Benchmark for AgBiP2Se6 (R-3)

Highest zone-center phonon (calculated without LO-TO splitting)
- calculated, r2SCAN+rVV10: 454 cm⁻¹
- measured: 461 cm⁻¹ (300 K, micro-Raman)
- measured: 462 cm⁻¹ (single crystal, Raman)

Lattice constant c
- calculated, r2SCAN+D3: 39.98 Å
- calculated, revTPSS: 42.7 Å
- calculated, LDA: 38.54 Å
- calculated, r2SCAN+D3(BJ): 39.96 Å
- calculated, revPBE+D3: 37.89 Å
- calculated, SCAN: 41.22 Å
- calculated, HSE06: 44.08 Å
- calculated, PBE0: 44.68 Å
- calculated, r2SCAN+rVV10: 40.04 Å
- calculated, r²SCAN: 41.8 Å
- calculated, PBE: 45.17 Å
- calculated, HSE06+D3: 38.57 Å
- calculated, optB86b-vdW: 39.59 Å
- calculated, PBEsol: 39.92 Å
- measured: 39.615 Å (single crystal, 298 K, single-crystal X-ray diffraction)

Lattice constant a
- calculated, PBE: 6.751 Å
- calculated, rev-vdW-DF2: 6.689 Å
- calculated, r²SCAN: 6.709 Å
- calculated, r2SCAN+rVV10: 6.665 Å
- calculated, PBEsol: 6.604 Å
- calculated, PBE0: 6.711 Å
- calculated, PBE+D3: 6.637 Å
- calculated, HSE06: 6.71 Å
- calculated, OFR2: 6.632 Å
- calculated, SCAN: 6.692 Å
- calculated, r2SCAN0: 6.693 Å
- calculated, LDA: 6.545 Å
- calculated, MS2: 6.668 Å
- calculated, r2SCANh: 6.702 Å
- measured: 6.652 Å (293 K, diffraction)
- measured: 6.644 Å (powder X-ray diffraction)